Calculated properties

According to HSE06, tetragonal WRh6Sn (P4/mmm, tetragonal) has a calculated band gap of 0.00 eV.
At the r2SCAN level, tetragonal TaPd (P4/nmm, tetragonal) (uniaxially strained by -1.6% along [100]) shows a volume of 16.3 Å³ per atom.
At the PBEsol level, tetragonal Ga2AlBSb4 (P-42m, tetragonal) shows a volume of 25.7 Å³ per atom.
According to r2SCAN, rhombohedral Ti2Nb5 (R-3m, rhombohedral) has a volume of 17.7 Å³ per atom.
At the PET-OMat-S (machine-learned potential) level, Cd2Hg3S3Se2 (Imm2) (+2.4% biaxial strain in the (001) plane, other dimensions held) shows an energy relative to the unstrained cell of 9.416 meV/atom and a mean in-plane stress, positive in tension of 2.120 GPa.
According to r2SCAN, cubic Ni2CuAl (Fm-3m, cubic) has an energy of formation of -0.36 eV per atom. When Ni2CuAl (alloy, Pm-3m) is measured, the formation enthalpy is -155.6 kJ/mol, or -0.4032 eV/atom (high-temperature direct reaction calorimetry).
At the HSE06 level, monoclinic LiCd2InTeSe3 (Cm, monoclinic) shows a mean distance from Te to its 4 nearest neighbours of 2.788 Å and a mean distance from Se to its 4 nearest neighbours of 2.631 Å.
According to MACE-MPA-0 (machine-learned potential), monoclinic Pb3Sn2HgTe6 (C2/m, monoclinic) has a shear modulus (Hill average) of 14.23 GPa, a Young's modulus (Hill average) of 37.70 GPa, a Poisson's ratio (Hill average) of 0.325, a longitudinal speed of sound in a polycrystal of 2.695 km/s, a transverse speed of sound in a polycrystal of 1.373 km/s and an elastic Debye temperature of 142.1 K.